Computed values

tetragonal Co1 Fe2 Pd1 (P4/mmm) by GGA-PBE -> magnetization M 1.93 Bohr magnetons per atom
rhombohedral Ge2 Si3 Sn3 (R3m), external pressure of 1.5 GPa by GGA-PBEsol -> volume per atom 25.3 Å3/atom
Ca2CuAsO4 (P4/mmm) by MACE-MPA-0 (machine-learned potential) -> volume per atom 13.2 Å3/atom
cubic Ag1 Co2 Sn1 (F-43m) by GGA-PBEsol (remark: doubtful) -> density 9.884 g/cm^3
BaTi2SnS6 (P4/mmm) by PET-OMAD-S (machine-learned potential) -> volume per atom 21.0 Å3/atom
beta-Si3N4 (P63/m), started as P63 by GGA-PBEsol (remark: without LO-TO splitting) -> highest optical phonon frequency at Γ 1043 cm^-1 [observed: highest zone-centre phonon = 1047 cm⁻¹ (Raman)]
tetragonal Ge1 Si3 (P-4m2), (100) plane strained biaxially by +2% by GGA-PBEsol -> strain energy E_s 9.740 meV atom⁻¹, mean in-plane stress (negative in compression) 3.710 GPa
monoclinic Ge4 S1 Se2 Te1 (Pm), under uniaxial strain of +2% in the [100] direction, other dimensions fixed by rev-vdW-DF2 -> computed bandgap 0.74 eV
face-centered cubic Cu by DFT-LDA -> volume per atom 10.9 Å3/atom [observed: volume = 11.83 Å³/atom (diffraction)]
trigonal Pt1 S2 (P-3m1), [1-100] axis strained uniaxially by +1.6% by PET-MAD-S 1.6+D3(BJ) (machine-learned potential) (remark: doubtful: it relaxed to a cell whose proportions differ from the given one's by over 8%) -> strain energy E_s 2.073 meV atom⁻¹, uniaxial stress σ (positive in tension) 2.235 GPa
GeSi7 (P-43m), -2.25% biaxial strain in the (001) plane, other dimensions held by GFN1-xTB (tight binding) (remark: doubtful: the gap is so narrow that the bands may be crossed or inverted) -> computed bandgap 0.13 eV
rhombohedral Al1 O6 Pr2 Ti1 (R-3) by GGA-PBE -> highest spin magnetic moment among all atomic sites 2.127 Bohr magnetons